Simulation summary

Compound, Space group, System, experiment, Functional, Volume [Å³/atom]
NbMoS₄, Cmmm, -, -, DFT-PBEsol, 19
α-SnS, Pnma, ε_biax = +1.2% in the (100) plane, unstrained SnS (Pnma): volume = 24.54 Å³/atom (diffraction), rVV10, 26
HgFe₂P₂O₈, Fddd, -, -, PBE+U, 13
CoIrRuTa, Pmmm, at 7.5 GPa, -, DFT-PBE, 14
Ni₂Co₂RuSi₁₀, R3m, -, -, DFT-PBEsol, 13
BN, P-6m2, ε_biax = -0.8% in the (0001) plane, unstrained BN (F-43m): volume = 5.91 Å³/atom (diffraction), DFT (LDA), 9
MoWSn₂Se₈, Imm2, -, -, rev-vdW-DF2, 23
SiGe, R3m, -, -, DFT-PBEsol, 21
Sn₃GeSi₂N₈, Pm, ε_biax = +1% in the (001) plane, -, PET-OMAD-S+D3(BJ) (machine-learned potential), 13
NbHfGe₂Si₂, C2, "ε_[010] = -1%, uniaxial", -, DFT-PBE, 16
InLa₂, P6₃/mmc, ε_biax = +3% in the (0001) plane, -, DFT-PBEsol, 32
Pt₂Ir₂Mo₃W, Pmm2, "ε_[010] = +1.2%, uniaxial", -, DFT-PBEsol, 15
cubic ScN, -, ε_biax = +3% in the (001) plane, unstrained ScN (Fm-3m): volume = 10.94 Å³/atom (diffraction), DFT-PBE, 12
MnFe3Pt2Ni2, Pmmm, -, -, r2SCAN+rVV10, 13
GaCuSSe, P3m1, "ε_[0001] = -1.5%, uniaxial", -, DFT-PBEsol, 20
GaZnNi₂, Pmm2, "ε_[001] = +0.75%, uniaxial", -, DFT-PBE, 12
TaTi, Cmmm, -, -, PET-OMAD-S (machine-learned potential), 17
PtCoGeSi, P21, -, -, PET-OMat-S (machine-learned potential), 14
ZrS2, P-3m1, -, -, CHGNet 0.3.0+D3(BJ) (machine-learned potential), 23
gamma-CuI, -, -, volume = 27.74 Å³/atom (diffraction), PET-OMAD-S+D3(BJ) (machine-learned potential), 25
Y₂O₂Se, I4/mmm, at 3 GPa, -, PET-OMat-S (machine-learned potential), 17
W₂MoS₉, Cmmm, at 3 GPa, -, MACE-MPA-0 (machine-learned potential), 25
Zn₄CdMg₃O₈, Pm, "ε_[001] = +2%, uniaxial", -, DFT-PBEsol, 12
Sr2RuSnO6, Fm-3m, -, -, DFT-r2SCAN, 13